DFT results

Calculations on N2ScY in P3m1 with MACE-MPA-0 (machine-learned potential) (remark: doubtful) yield a lowest Γ-point phonon frequency excluding acoustic modes (imaginary reported as negative) of 45.77 cm-1.
Calculations on C2HfTi in P4/mmm with PET-OMAD-S (machine-learned potential) yield a K0 of 248 GPa.
Measurements on InP (F-43m) find a volume of 25.27 Å³/atom (diffraction). Calculations on zinc-blende InP in F-43m with PBE+D3(BJ) yield a cell volume per atom of 25.4 Å3/atom.
With PBEsol, we obtain for AsGaNSb in Pmm2 (remark: without LO-TO splitting) a highest-frequency Γ mode without LO–TO splitting of 437 cm-1.
With r2SCAN+rVV10, we obtain for AlBaGeH in P3m1 (remark: doubtful: it includes the strain energy of another functional's geometry) a formation energy per atom of -0.66 eV per atom.
As measured, SnV3 (Pm-3n) has a formation enthalpy of -66.9 kJ/mol, or -0.173 eV/atom (cubic, 298 K). With LDA, we obtain for A15 SnV3 a formation energy per atom of -0.10 eV per atom.
Calculations on C3HfTa2 in I4/mmm with SevenNet-l3i5 (machine-learned potential) yield a formation energy per atom of -0.78 eV per atom.
In experiments on unstrained AlAs (zinc blende, F-43m), the highest zone-centre phonon is 363 cm⁻¹ (Raman). Calculations on zinc-blende AlAs (uniaxial ε_[001] = +4.5%, ε⊥ = 0) with GFN1-xTB (tight binding) (remark: without LO-TO splitting) yield a highest-frequency Γ mode without LO–TO splitting of 310 cm-1.